First-principles data

compound  space group  measured  functional  result
CePt3  Pm-3m  -  r2SCAN  D$_{calc}$ 16.90 g/cc; E$_{compound}$ − E$_{competing}$ phases -34 meV per atom; cohesive energy E$_c$ 6.26 eV atom⁻¹; D(E$_F$) 0.51 per eV per atom
Cu5AuGa2Al4O12  P2/m  -  DD-r2SCANH with spin-orbit coupling  theoretical energy gap 3.27 eV
CaScAl3O7  P-1  -  a calculation of effective masses (r2SCAN on HSE06's structure, without spin-orbit coupling)  direction-averaged hole mass 6.81 m0; m$_h$* along the lightest direction 4.13 m0; m$_h$* along the heaviest direction 15.79 m0; hole density-of-states effective mass 9.30 m0; energy separation between the highest and second-highest valence bands at the VBM k-point 0.15 eV; minimum splitting between the top two valence bands near the VBM 0.01 eV
La6Zn4O13  Ima2  -  r2SCAN+U  formation energy from the elements -2.96 eV atom⁻¹
Ba$_3$Y$_2$O$_6$  Cmce  -  r2SCAN  magnetic moment 0.00 μB per atom
Hf$_3$Re$_3$N  Fd-3m  -  PBEsol  formation energy from the elements -0.80 eV atom⁻¹
SrCd$_{11}$Zn$_{11}$BeO$_{24}$  P1  -  B3LYP  formation energy from the elements -1.48 eV atom⁻¹
monoclinic LaTaO4  P21/c  volume 13.59 Å³/atom (diffraction)  r2SCAN  cell volume per atom 14.2 Å³ per atom
Sr$_3$Zn$_3$Te$_2$O$_{12}$  Ia-3d  -  r2SCAN+rVV10  cell volume per atom 13.2 Å³ per atom
La$_2$Pd$_3$Ga$_2$  Cmcm  -  r2SCAN  average formation energy E$_f$ for a vacancy set 1.23 eV
BaHf(BO$_3$)$_2$  R-3  -  G0W0 with spin-orbit coupling  theoretical energy gap 7.72 eV
LuBiO4  P4/nbm  -  r2SCAN+rVV10  B$_0$ 162 GPa
Ca5La6PdGa18O6S36  P1  -  HSE06  cell volume per atom 22.1 Å³ per atom
CaBiO(CO$_3$)F  C2/m  CaBiO(CO3)F (Pmmn): volume 12.23 Å³/atom (diffraction)  r2SCAN  cell volume per atom 12.7 Å³ per atom
Mg$_9$In$_2$O$_{12}$  C2/m  -  r2SCAN  cell volume per atom 10.2 Å³ per atom
Al2C  R-3m  -  r2SCAN  magnetic moment 0.00 μB per atom